Formula & Symmetry & System & Method & Remark & Result & observed \\
\hline
monoclinic NbAsP & #12 & neutral point defect Nb$_\text{P}$, 36-atom cell, from the pure elements & PBEsol & - & formation energy 2.1 eV & - \\
α-KHF2 & I4/mcm & (100) surface, 14.0 Å film & LDA & doubtful: it includes the strain energy of another functional's geometry & surface energy 0.4 J/m² & - \\
rhombohedral ordered Hg$_{0.5}$Zn$_{0.5}$Te(11-20) slab & #160 & 4.4 Å film & RPBE & - & surface energy 0.1 J/m² & - \\
CsRbO2 & Imm2 & (100) surface, 4.2 Å film & PBE+D3 & doubtful: it includes the strain energy of another functional's geometry & surface energy 0.4 J/m² & - \\
trigonal Zn$_{6}$SeS$_{2}$Te$_{3}$ & #157 & - & PBE0 & - & computed band gap 2.1 eV & - \\
monoclinic AgCu$_{2}$Al$_{3}$(110) slab & #10 & 9.5 Å film & PBEsol & - & work function 4.3 eV & - \\
monoclinic Ru$_{2}$GaBi & #4 & - & PET-OMat-S (machine-learned potential) & - & lowest optical phonon at the zone centre (negative if imaginary) 60.91 cm⁻¹ & - \\
trigonal Cs$_{2}$PtC$_{2}$(11-20) slab & #164 & 5.6 Å film & HSE06@PBE & - & computed band gap 1.3 eV & - \\
monoclinic ordered Ge$_{0.5}$Si$_{2.5}$N$_{4}$ & #6 & neutral point defect V$_\text{Si}$ (site 5 of 5), 28-atom cell & PBE & doubtful & net spin moment of the cell 4 μB; largest spin moment on one atom 0.341 μB & - \\
WMoN2 & P63/mmc & neutral Mo-on-W antisite, 32-atom cell & PBE & - & mean outward shift of the defect site's first shell of neighbours 0.007 Å; largest shift of a host atom 0.010 Å & - \\
rhombohedral ZrNbCN(11-20) slab & #160 & 6.4 Å film & r2SCAN & doubtful: it includes the strain energy of another functional's geometry & surface energy 3.0 J/m² & - \\
rhombohedral ordered Ge$_{0.125}$Si$_{0.875}$ & #160 & - & LDA & - & lattice constant a 3.846 Å; lattice constant c 37.60 Å & - \\
cubic ordered Mg$_{0.25}$Cd$_{0.75}$O & #215 & - & RPBE & - & energy of mixing from CdO and MgO in the F-43m structure 7.521 meV/atom & - \\
trigonal Al$_{3}$PAs$_{2}$(11-20) slab & #156 & 9.9 Å film & r2SCAN & - & electron affinity 4.5 eV & - \\
zircon-type lanthanum vanadate & - & - & MACE-MPA-0 (machine-learned potential) & - & volume 16 Å³ per atom & LaVO4 (P21/c): volume 13.91 Å³/atom (diffraction) \\
rhombohedral ZnSiSb$_{2}$(11-20) slab & #160 & 6.4 Å film & PBEsol & doubtful: it includes the strain energy of another functional's geometry & surface energy 0.4 J/m² & - \\